Calculated properties

* rutile SnO2 (space group P42/mnm): rVV10 (remark: without LO-TO splitting) top optical phonon 705 cm-1; vs observed: highest zone-centre phonon 779.2 cm⁻¹ (rutile, powder, Raman)
* NdB4 (space group P4/mbm): hybrid DFT (HSE06) lattice constant a 7.213 Å, lattice constant c 4.106 Å; vs observed: a = 7.22, c = 4.102 Å
* Li₂In₂SiS₆ (space group Cc, #9): r²SCAN+D4 volume 21.9 Å³/atom; vs observed: volume 21.87 Å³/atom (296 K, diffraction)
* defect chalcopyrite HgGa₂Se₄, structure relaxed with r2SCAN+rVV10: evGW0 calculated least direct gap 2.24 eV; vs observed: smallest direct gap 1.95 eV (thiogallate, 300 K, optical)
* PbF₂ (space group Fm3̄m, #225): DFT-PBE elastic constant C33 102 GPa, elastic constant C44 20.1 GPa, elastic constant C66 20.1 GPa; vs observed: C44 24.54 GPa (fluorite, single crystal)
* hexagonal close-packed Zn: r²SCAN0 (remark: without LO-TO splitting) top optical phonon 131 cm-1; vs observed: highest zone-centre phonon 4.57 THz (hcp, 80 K, Γ3+ mode)
* CeRu₄P₁₂ (space group Im3̄, #204): LAK net moment 0.00 μB/atom
* rock-salt GdAs: revPBE energy of formation -1.50 eV/atom; vs observed: formation enthalpy -74.4 kcal/mol (NaCl structure)
* orthorhombic SiSe₂ (space group Ibam, #72): r²SCAN-L calculated band gap 2.05 eV; vs observed: SiSe2 (phase not stated): band gap 2.4 eV
* gurimite (Ba₃V₂O₈): hybrid DFT (HSE06) (remark: the highest of several in any direction) LO phonon at Γ 961 cm⁻¹
* Li3Al2 (space group R-3m): DFT-PBE lattice constant a 4.454 Å, lattice constant c 14.094 Å; vs observed: a = 4.508, c = 14.259 Å
* Eu3In2P4 (space group Pnnm), on the r2SCAN+rVV10 structure: hybrid DFT (HSE06) calculated band gap 0.26 eV; vs observed: band gap 0.5 eV (approximate, from ln rho = Eg/2kT fit over 130-300 K, resistivity vs temperature)
* akermanite Ca₂MgSi₂O₇: hybrid DFT (HSE06) lattice constant a 7.834 Å, lattice constant c 5.006 Å; vs observed: a = 7.843, c = 5.01 Å (melilite, 298 K, X-ray diffraction)
* iridarsenite (IrAs₂) (space group P2₁/c, #14): DFT-PBE energy of formation -0.47 eV/atom
* Ca3Cr2Si3O12 (space group Ia-3d): DFT (r2SCAN) energy of formation -3.09 eV/atom; vs observed: formation enthalpy -6034.6 kJ/mol (uvarovite, 298 K)
* NbBr₅ (space group P1̄, #2): AM05 (remark: it relaxed far from the starting structure) energy of formation -0.87 eV/atom; vs observed: NbBr5 (phase not stated): formation enthalpy -135.2 kcal/mol